First-principles data

With r2SCAN+rVV10, we obtain for In2Po2Te (R3m) an atomic volume of 36 Å3/atom.
Calculations on BiAl(BO3)2 (C2) with HSE06 yield a computed E_gap of 5.6 eV.
With r2SCAN, we obtain for Mn3RhPd2As3 (Amm2) a bulk modulus of 119 GPa.
With r2SCAN+rVV10, we obtain for PbReO4F (P21) a mass per unit volume of 7.78 g/cc, an energy above the convex hull of competing phases of 15 meV/atom and a cohesive energy Ec of 5.26 eV atom⁻¹.
Calculations on TiMnPd2Sb2 (I-42d) with PBE yield a formation energy per atom of -0.4 eV atom⁻¹.
Calculations on Sr3TeS2 (P-3m1) with HSE06 yield a computed min. direct gap of 2.88 eV.
With r2SCAN, we obtain for Ba4Cu3Ge20 (Pm-3n) a mass per unit volume of 5.97 g/cc, an energy above the convex hull of competing phases of -39 meV/atom, a cohesive energy Ec of 3.93 eV atom⁻¹ and a density of states at the Fermi energy of 0.31 per eV per atom.
With r2SCAN+rVV10, we obtain for BaS (Cmcm) a formation energy per atom of -2.3 eV atom⁻¹. In experiments on BaS (Fm-3m), the formation enthalpy is -460 kJ/mol (298 K).
Calculations on CsLi3Cd2Se4 (P-3m1) with r2SCAN yield an atomic volume of 25 Å3/atom.
With r2SCAN, we obtain for GdScSb (P4/nmm) a formation energy per atom of -1.0 eV atom⁻¹.
With G0W0 from r2SCAN, we obtain for KTcCl3 (C2/c) a computed Eg,dir − Eg (G0W0, no excitonic effects) of 0.00 eV.
With r2SCAN, we obtain for BaAg2SiO4 (I222) a formation energy per atom of -2.0 eV atom⁻¹.
With PBE, we obtain for LiAlS2 (I-42d) a computed min. direct gap of 3.62 eV.
Calculations on Pm4Lu2O9 (C2/m) with r2SCAN yield an atomic volume of 15 Å3/atom.
With PBE, we obtain for Y3AlO6 (Cmc21) a formation energy per atom of -3.4 eV atom⁻¹.
Calculations on CeGdAl2O6 (Pmc2_1) with PBE yield a computed E_gap of 0.0 eV.
Calculations on CsTlF4 (P4/mmm) with r2SCAN+rVV10 yield a formation energy per atom of -2.4 eV atom⁻¹.
With r2SCAN, we obtain for V2PtN (P63/mmc) a magnetic moment per atom of 0.0 μB/atom.
With r2SCAN, we obtain for GeAs2Te4 (R-3m) a formation energy per atom of 0.0 eV atom⁻¹.
Calculations on Rb3Au2I (P-3m1) with r2SCAN+rVV10 yield an atomic volume of 43 Å3/atom.
Calculations on RbPaSe3 (P63/mmc) with r2SCAN+rVV10 yield a mass per unit volume of 5.38 g/cc, an energy above the convex hull of competing phases of 59 meV/atom and a cohesive energy Ec of 4.69 eV atom⁻¹.
With PBE, we obtain for GdNi3 (R-3m) an atomic volume of 15 Å3/atom. Experiment gives it a volume of 14.70 Å³/atom (diffraction).
With r2SCAN+rVV10, we obtain for Ni2TaTe2S (P2_1/m) a mass per unit volume of 7.67 g/cc, an energy above the convex hull of competing phases of 50 meV/atom, a cohesive energy Ec of 4.88 eV atom⁻¹ and a density of states at the Fermi energy of 0.51 per eV per atom.
Calculations on TlAl2TeBr5 (P-1) with HSEsol yield a formation energy per atom of -1.1 eV atom⁻¹.